{"formula": "orthorhombic Ga2Au3Y(111) slab", "sg": "Pnma, #62", "xc": "DFT (r2SCAN)", "work function [eV]": 4.20}
{"formula": "NbPt6Ga", "sg": "P4/mmm", "xc": "DFT (r2SCAN)", "volume [Å3/atom]": 15.3}
{"formula": "rhombohedral AlSc3O6", "sg": "R-3, #148", "xc": "DFT (r2SCAN)", "formation energy from the elements [eV/atom]": -3.72}
{"formula": "SrMg2Ga2N4", "sg": "C2/m", "xc": "AFQMC on cohesion (with the RPA's size correction)", "auxiliary-field QMC cohesive energy E_coh [eV/atom]": 4.18, "relative correlation contribution to the cohesive energy [%]": 46.5}
{"formula": "rhombohedral Nd6SbO12", "sg": "R-3, #148", "xc": "DFT (r2SCAN)", "ρ [g/cm³]": 6.74, "E_compound − E_competing phases [meV atom⁻¹]": 35, "density of states at the Fermi energy [per eV per atom]": 0.42}
{"formula": "hexagonal TiO (titanium monoxide)", "sg": "P-62m, #189", "xc": "DFT (r2SCAN)", "shear modulus of elasticity [GPa]": 144.7, "tensile modulus [GPa]": 360}
{"formula": "orthorhombic Ag3NaO2", "sg": "Ibam, #72", "xc": "the RPA on the volume (on PBEsol's orbitals)", "RPA atomic volume [Å3/atom]": 16.01, "experimental value": "volume = 16.00 Å³/atom (diffraction)"}
{"formula": "YIrAl", "sg": "Pnma", "xc": "DFT (PBEsol)", "shear modulus of elasticity [GPa]": 41, "tensile modulus [GPa]": 111}
{"formula": "Zn3Ga", "sg": "Pm-3m", "xc": "DFT (r2SCAN)", "ρ [g/cm³]": 7.33, "E_compound − E_competing phases [meV atom⁻¹]": 66, "cohesive energy [eV/atom]": 1.75, "density of states at the Fermi energy [per eV per atom]": 0.28}
{"formula": "hexagonal Au5Ba(10-10) slab", "sg": "P6/mmm, #191", "xc": "DFT (r2SCAN)", "surface formation energy [J/m2]": 0.76}
{"formula": "monoclinic Mn3Ni2O8(100) slab", "sg": "C2/m, #12", "xc": "r2SCAN+U", "surface formation energy [J/m2]": 0.71}
{"formula": "orthorhombic WMg3N4", "sg": "Pmn2_1, #31", "case": "gap: G0W0, wavelength: 589, thickness: 500", "xc": "r2SCAN with independent particles and G0W0's gap, at long wavelengths", "static refractive index in the independent-particle approximation": 2.14, "Δn(ω→0) in the IPA": 0.029}